alpha-ThSi2-type LaSi2 (I41/amd) by vdW-DF2 → calculated Eg 0.00 eV; vs experiment: band gap = 0 eV (tetragonal, a metal, no gap)
Ba4Ga4SnSe12 (P-421c, no. 114) by LDA → calculated Eg 1.34 eV; vs experiment: band gap = 2.16 eV (tetragonal)
ilmenite-type sodium metabismuthate, r²SCAN-relaxed geometry by DD-r²SCANH with spin-orbit coupling → calculated Eg 3.59 eV; vs experiment: band gap = 2.6 eV
NaYTe4O10 (P42/nbc, no. 133), r²SCAN-relaxed geometry by G0W0@HSE06 → calculated Eg 5.69 eV
ordered Ba0.6Sr0.4TiO3 (C2/m, no. 12) by PBEsol → calculated Eg 1.82 eV; vs experiment: Ba0.6Sr0.4TiO3 (alloy, Pm-3m): optical gap = 3.1 eV (ceramic, UV-vis absorption)
zinc-blende CuCl (F-43m), on the r2SCAN structure by DD-r²SCANH with spin-orbit coupling → calculated Eg 3.05 eV; vs experiment: band gap = 3.4 eV (zincblende)
CsLaP4O12 (P21, no. 4) by BLYP → calculated Eg 4.78 eV
Li2In2SiSe6 (Cc, no. 9), at the r2SCAN+rVV10 geometry by G0W0@r²SCAN, plus r²SCAN's shift by spin-orbit coupling → calculated Eg 2.97 eV; vs experiment: band gap = 2.54 eV (powder)
Na2O (Fm-3m) by HSE06 → calculated Eg 3.47 eV
LaVI5O16 (P21/c, no. 14), r²SCAN-relaxed geometry by HSE06 → calculated Eg 3.62 eV
orthorhombic silicon(IV) selenide by B3LYP (remark: it relaxed far from the starting structure) → calculated Eg 3.89 eV; vs experiment: SiSe2 (phase not stated): band gap = 2.4 eV
dimercury difluoride (I4/mmm, no. 139) by PBE0 → calculated Eg 3.56 eV
niobium(V) bromide (P-1, no. 2), at the r2SCAN+rVV10 geometry by PBEsol with its own U and V → calculated Eg 1.81 eV; vs experiment: NbBr5 (phase not stated): band gap = 2.0 eV
thio-LISICON Li4GeS4, r²SCAN-relaxed geometry by HSE06 with spin-orbit coupling → calculated Eg 3.63 eV; vs experiment: band gap = 4.13 eV (orthorhombic)
m-gallium monotelluride, at the r2SCAN+rVV10 geometry by r²SCANh → calculated Eg 1.78 eV; vs experiment: band gap = 1.66 eV (monoclinic layered, photoluminescence)
cerium(III) vanadate (I41/amd, no. 141) by HSEsol → calculated Eg 1.81 eV; vs experiment: band gap = 1.8 eV (powder, diffuse reflectance)